Calculated properties

- V₃W₅ (Im3̄m, cubic), ε_biax = +1.5% in the (110) plane: N12 atomic volume 14.9 Å3/atom
- TaRu₃ (I4/mmm, tetragonal): optB86b-vdW atomic volume 14.6 Å3/atom
- Ta₂Pb (I4/mmm, tetragonal), ε_biax = -3.6% in the (110) plane: DFT-PBEsol atomic volume 18.5 Å3/atom
- ordered Sn₀.₅Ge₀.₅O₂ (Pmmm, orthorhombic), +4.5% uniaxial strain parallel to [100]: DFT-PBEsol atomic volume 11.0 Å3/atom
- ScAgCuIn (F4̄3m, cubic), ε_biax = -1% in the (001) plane: DFT-PBEsol atomic volume 17.2 Å3/atom
- wolframite-type NiMoO4 (P2/c), +2.4% uniaxial strain along [100]: DFT-r2SCAN (remark: not the ground state) atomic volume 10.6 Å3/atom
- CaF₂ (Fm3̄m, cubic): DFT (LDA) atomic volume 12.5 Å3/atom; vs experiment: volume 13.59 Å³/atom (diffraction)
- ordered Cd₀.₂₅Zn₀.₇₅Se (P4̄m2, tetragonal), ε_biax = +1.5% in the (110) plane: MS-PBEl atomic volume 25.1 Å3/atom
- TaMn4Ru (F-43m): DFT-PBEsol atomic volume 12.0 Å3/atom
- Ta₂Nb₃VC₃ (P3m1, trigonal): DFT-HSE06 atomic volume 13.3 Å3/atom
- ScSeCl (P63mc): rVV10 atomic volume 25.1 Å3/atom
- 1T-TiSe₂, +1.2% uniaxial strain parallel to [112̄0]: vdW-DF3-opt2 atomic volume 21.5 Å3/atom; vs experiment: unstrained TiSe2 (P-3m1): volume 21.60 Å³/atom (diffraction)
- ordered AgBr₀.₅Cl₁.₅ (Pm, monoclinic): HSE06+D3(BJ) atomic volume 24.2 Å3/atom
- YInSc₂Te₂ (P4mm, tetragonal): DFT-PBEsol atomic volume 25.5 Å3/atom
- wurtzite ZnO (P63mc), +1.2% biaxial strain in the (10-10) plane: DFT-PBEsol atomic volume 11.9 Å3/atom; vs experiment: unstrained ZnO (P63mc): volume 11.80 Å³/atom (diffraction)
- ThSF₂ (Pmmn, orthorhombic): MS0 atomic volume 16.1 Å3/atom